Simulation summary

[r²SCAN] Zr2Fe3Ni(10-10) (space group P63/mmc, No. 194): surface energy = 2.21 J/m2
[a learned potential, on a structure that the potential relaxed and DFT didn't] Ca2Zr5O12 (space group P-1, No. 2): volume by a learned potential, on a structure that it relaxed and DFT didn't = 12.49 Å³ per atom, formation energy by a learned potential, on a structure that it relaxed and DFT didn't = -3.707 eV per atom, energy above rivals by a learned potential, on a structure that it relaxed and DFT didn't = 32 meV per atom
[r²SCAN] Pb3In2Te3I2 (space group Cmcm, No. 63): density = 5.63 g/cm³, energy above competing phases = 142 meV/atom, cohesive energy = 2.64 eV/atom
[HSE06+D3] WSiS4 (space group Pca21): formation energy = -0.78 eV/atom
[HSE06] SrO (space group P63/mmc, No. 194): formation energy = -2.73 eV/atom [measured: SrO (Fm-3m): formation enthalpy = -141.2 kcal/mol]
[an optimally tuned hybrid (PBE-based)] Na8SrZnW2N8 (space group C2, No. 5): tuned share of exact exchange at short range = 18.2 %, spread of the Wannier function that it's tuned on = 4.26 Å²
[r²SCAN] BaCo2P2 (space group I4/mmm, No. 139): density = 5.90 g/cm³, energy above competing phases = -92 meV/atom, cohesive energy = 4.51 eV/atom, states at Fermi level = 0.48 per eV per atom
[HSE06] MgVO2 (space group R-3m, No. 166): calculated band gap = 3.18 eV
[r²SCAN] Ba4Nb9O16 (space group I4/mmm): formation energy = -2.76 eV/atom
[r²SCAN] HoMoO4Cl (space group C2/m, No. 12) (remark: 4f levels left out): calculated least direct gap = 3.27 eV
[r²SCAN] tetragonal SrTiO3(111) (space group I4/mcm, No. 140): surface energy = 1.23 J/m2
[r²SCAN] ordered Hf2IrPdSnSb0.5As0.5(40-1) (space group C2, No. 5): surface energy = 1.86 J/m2
[PBEsol] hcp Mg (space group P63/mmc, No. 194): density = 1.79 g/cm³, energy above competing phases = 0 meV/atom, states at Fermi level = 0.42 per eV per atom [measured: density = 1.74 g/cm³ (hex)]
[r²SCAN] α-WB (space group I41/amd, No. 141): magnetic moment = 0.00 μB/atom
[r2SCAN+rVV10] chalcopyrite CdSnP2: density = 4.83 g/cm³, energy above competing phases = -31 meV/atom, cohesive energy = 3.13 eV/atom [measured: density = 4.86 g/cm³ (chalcopyrite, from lattice constants)]
[r²SCAN] baryte (BaSO4), neutral O vacancy (VO), in the oxygen-rich limit: formation energy = 3.04 eV
[r2SCAN+U] CaNiO3 (space group Pnma, No. 62): energy above competing phases = 18 meV/atom
[r²SCAN] ThRh(111) (space group Cmcm, No. 63): surface energy = 1.20 J/m2
[r²SCAN] ZrNiSi (space group Pnma), (210) surface, no spin: work function = 4.25 eV
[r²SCAN] CaScHfN3 (space group P3112, No. 151): magnetic moment = 0.00 μB/atom
[r2SCAN+rVV10] Ca2ZnSn2O7 (space group Cmc21, No. 36): volume = 12.3 Å³/atom
[r²SCAN] Mn8AlSi7N16 (space group P-4, No. 81): magnetic moment = 0.00 μB/atom
[r²SCAN] Ti4C3N (space group C2/m, No. 12): density = 5.03 g/cm³, energy above competing phases = 0 meV/atom, cohesive energy = 7.05 eV/atom, states at Fermi level = 0.20 per eV per atom
[r²SCAN] topaz (Al2SiO4F2): volume = 9.5 Å³/atom [measured: volume = 9.57 Å³/atom (298 K, diffraction)]